According to v2-sregTM, a sheet of TiSn3Se8 has a density of states within about 0.2 eV of the Fermi energy of 0.113 states/eV per atom. According to OFR2, CrZr2NbN4 (I-4m2, no. 119) (spins alternating (110) planes) has a density of states within about 0.4 eV of the Fermi energy of 0.458 states/eV per atom and a largest local spin magnetic moment μ_spin of 2.703 μ_B. According to hybrid DFT (HSE06), Ni8N (Fm-3m) (spins ferromagnetic) has a calculated energy band gap of 0.00 eV. According to r2SCAN+D3(BJ), C2H3AgClN (P21/m) (at 3 GPa) has a harmonic mean of the directional hole effective masses of 1.828 m_e. At the DFT (PBEsol) level, Co2Ag2CuRu (C2/m, no. 12) shows a heat of formation of 0.43 eV atom⁻¹. At the DSH level, K2NiF4-type Ba2SnO4 (+3% shear strain between [110] and [001]) (remark: doubtful: differences from other cells or methods may come from unequal k-meshes, smearings or other settings) shows a calculated energy band gap of 5.63 eV. At the DFT (PBEsol) level, Mg3CdGeO6 (R3m) shows an average volume per atom of 12.4 A^3/atom. At the M06-SX level, rock-salt YSe (+1.6% uniaxial strain along [001]) shows a density of states within about 0.2 eV of the Fermi energy of 0.402 states/eV per atom, a mean Fermi velocity ⟨vF⟩ of 10.47 10⁵ m/s, an energy relative to the unstrained structure of 3.286 meV atom⁻¹ and an applied uniaxial stress (σ > 0 for tension) of 2.971 GPa. At the DFT (r2SCAN) level, YCoF5 (C2/c, no. 15) shows a net magnetic moment μ of 0.43 μB/atom. According to G0W0+BSE, Li2AgTaSe2S2 (Fmm2, no. 42) has an Eb (lowest direct exciton) of 0.419 eV, a spectral position of the lowest-energy bright exciton of 2.978 eV and a refractive index n at 589 nm with electron-hole interaction of 2.530. At the GW (G0W0 from r2SCAN) level, Sn3HfSSe7 (Cm, no. 8) (+1% uniaxial strain along [010], other dimensions held) shows a calculated energy band gap of 0.62 eV. At the DFT (LDA) level, LiMnAs (P4/nmm, no. 129) (-1% biaxial strain in the (100) plane) shows a largest local spin magnetic moment μ_spin of 3.470 μ_B. When LiMnAs (P4/nmm) is measured, the ordered moment is 3.72 μB (for Mn, at 1.6 K, by neutron diffraction, on a powder). At the hybrid DFT (HSE06) level, Co2NiPd (P4/nmm, no. 129) (on the lattice of Co2PtPd) shows a density of states within about 0.2 eV of the Fermi energy of 0.451 states/eV per atom, a spin polarisation of the electronic states near the Fermi level of -49.42 % and a largest local spin magnetic moment μ_spin of 2.319 μ_B. At the HSE06+D3 level, β-InSe (P6_3/mmc, no. 194) (at 0.5 GPa) shows a frequency of the lowest Γ-point optical mode (negative values denote imaginary frequencies) of 10.50 1/cm. According to r2SCAN+rVV10, ZrTiPd2Si2 (R3m) (+2.4% biaxial strain in the (11-20) plane) (remark: doubtful) has an electron effective mass of 1.12 m_e. At the SevenNet-0 (machine-learned potential) level, YRh3B2 (P6/mmm, no. 191) shows an average volume per atom of 13.4 A^3/atom.